Simulation summary

[DFT (PBEsol)] tetragonal Ag4 Cu1 Si1 [P4/mmm]: calculated energy gap = 0.00 eV
[HSE06 hybrid DFT] cubic Cu1 Fe1 Hf2 [Fm3̄m] (remark: without LO-TO splitting): highest optical phonon frequency at Γ = 170 1/cm
[DFT (PBEsol)] La6ZnCd3 [Amm2]: cell volume per atom = 28.6 Å³/atom
[r2SCAN meta-GGA] tetragonal Mg1 Sr1 Zn3 [I4̄m2]: product of resistivity and electron mean free path along the c direction = 12.51 10⁻¹⁶ Ω m²
[r2SCAN meta-GGA] tetragonal Bi1 O1 Se1 [I4/mmm]: electron band mass = 0.28 mₑ
[r2SCAN meta-GGA] Ni2B [I4/mcm], +2.4% uniaxial strain along [001], other dimensions held: average nearest-neighbour interatomic distance = 2.122 angstrom, shortest Ni–neighbor distance in the first coordination shell = 2.122 angstrom, maximum first-shell Ni–neighbour separation r_max = 2.737 angstrom
[HISS] monoclinic Ag1 Au1 Ba2 Sb2 [Pc], +1% strain applied along the [100] axis: calculated direct band gap = 0.634 eV, strain energy = 0.543 meV per atom, tension-positive uniaxial stress = 0.546 GPa
[DFT (PBEsol)] cubic Ir3 Ru1 [Pm3̄m]: electron-phonon resistivity at 300 K = 5.2 μΩ cm
[r2SCAN meta-GGA] monoclinic As2 Ca1 N4 [Cc]: theoretical density = 4.246 g/cm³, average nearest-neighbour interatomic distance = 1.869 angstrom, unit cell dimension a = 7.778 angstrom, unit-cell edge length b = 11.75 angstrom, c-axis length = 5.706 angstrom, lattice angle β of the conventional cell = 132.4 degrees
[r2SCAN meta-GGA] 10H-zinc sulfide [P6₃mc], biaxial ε_∥ = -0.8%, (0001) plane (remark: without LO-TO splitting): highest optical phonon frequency at Γ = 346 1/cm [experiment: unstrained ZnS (F-43m): highest zone-centre phonon = 277 cm⁻¹ (Raman scattering at room temperature)]
[optB88-vdW] tetragonal Cs1 Sb1 Sr1 [P4/nmm] (remark: doubtful): m_h* (harmonic average over directions) = 0.974 mₑ
[DSH] orthorhombic lithium metagermanate (Li₂GeO₃) [Cmc2₁], in the Li₂SiO₃ lattice: calculated direct band gap = 7.857 eV [experiment: unstrained Li2GeO3 (Cmc21): optical gap = 6.0 eV]